Computed values

[HSE06] half-Heusler PtTiGe, v_Pt^{×} defect, 24 atoms per supercell: calculated largest spacing between adjacent energy levels near the Fermi level = 0.933 eV, calculated ε(lowest unoccupied) − ε(highest occupied) = 0.933 eV
[r2SCAN] Al2ScN3 (space group P-3m1): calculated largest spacing between adjacent energy levels near the Fermi level = 2.382 eV, calculated ε(lowest unoccupied) − ε(highest occupied) = 2.382 eV
[HSE06@PBE] Ge5Si (space group P3m1): calculated largest spacing between adjacent energy levels near the Fermi level = 0.971 eV, calculated ε(lowest unoccupied) − ε(highest occupied) = 0.971 eV
[LDA] Zr3S4Se2, sheet: calculated largest spacing between adjacent energy levels near the Fermi level = 0.610 eV, calculated ε(lowest unoccupied) − ε(highest occupied) = 0.610 eV
[HSE06@PBE] HfZrGe2O8 (space group I-4), neutral Ge vacancy (site 1 of 2), 24-atom cell: calculated largest spacing between adjacent energy levels near the Fermi level = 3.336 eV, calculated ε(lowest unoccupied) − ε(highest occupied) = 1.959 eV, M_tot per cell = 4 μB, maximum local spin moment = 0.428 μB
[r2SCAN] InAl2As2Sb (space group P3m1), Se substituting for Sb, 25% Se: calculated largest spacing between adjacent energy levels near the Fermi level = 0.523 eV, calculated ε(lowest unoccupied) − ε(highest occupied) = 0.000 eV
[HSE06] NbBiCa2O6 (space group Amm2), Sr_Ca defect, 1-in-8 replacement: calculated largest spacing between adjacent energy levels near the Fermi level = 4.244 eV, calculated ε(lowest unoccupied) − ε(highest occupied) = 4.244 eV
[r2SCAN] Zn3TeO6 (space group R3): calculated largest spacing between adjacent energy levels near the Fermi level = 2.003 eV, calculated ε(lowest unoccupied) − ε(highest occupied) = 2.003 eV
[r2SCAN+rVV10] GeBi2Se4 (space group R3m): calculated largest spacing between adjacent energy levels near the Fermi level = 0.372 eV, calculated ε(lowest unoccupied) − ε(highest occupied) = 0.372 eV
[GFN1-xTB (tight binding)] SiGeC2 (space group P-4m2): calculated largest spacing between adjacent energy levels near the Fermi level = 2.150 eV, calculated ε(lowest unoccupied) − ε(highest occupied) = 2.150 eV
[HSE06@PBE] wurtzite AlN (space group P63mc): calculated largest spacing between adjacent energy levels near the Fermi level = 5.549 eV, calculated ε(lowest unoccupied) − ε(highest occupied) = 5.549 eV [observed: band gap 6.3 eV (direct)]
[HSEsol] MgZnO2 (space group P3m1): calculated largest spacing between adjacent energy levels near the Fermi level = 3.131 eV, calculated ε(lowest unoccupied) − ε(highest occupied) = 3.131 eV [observed: MgZnO2 (alloy, P63mc): band gap 4.5 eV (film)]
[HSE06] Sc3Al2GaN6 (space group R3), neutral Sc vacancy, 24-atom cell: calculated largest spacing between adjacent energy levels near the Fermi level = 1.203 eV, calculated ε(lowest unoccupied) − ε(highest occupied) = 0.461 eV, M_tot per cell = 3 μB, maximum local spin moment = 0.615 μB
[HSE06@PBE] ZrO2 (space group P42/nmc), Sb substituting for Zr, 1 in 8: calculated largest spacing between adjacent energy levels near the Fermi level = 2.513 eV, calculated ε(lowest unoccupied) − ε(highest occupied) = 0.977 eV, M_tot per cell = 1 μB, maximum local spin moment = 0.213 μB [observed: undoped ZrO2 (tetragonal, P42/nmc): band gap 5.8 eV]
[r2SCAN] Al2GaSb3 (space group I-4m2): calculated largest spacing between adjacent energy levels near the Fermi level = 1.062 eV, calculated ε(lowest unoccupied) − ε(highest occupied) = 1.062 eV
[HSE06@PBE] Mg2GeSiO6 (space group R3), v_O^{×} defect (site 1 of 2), 40 atoms per supercell: calculated largest spacing between adjacent energy levels near the Fermi level = 4.036 eV, calculated ε(lowest unoccupied) − ε(highest occupied) = 4.036 eV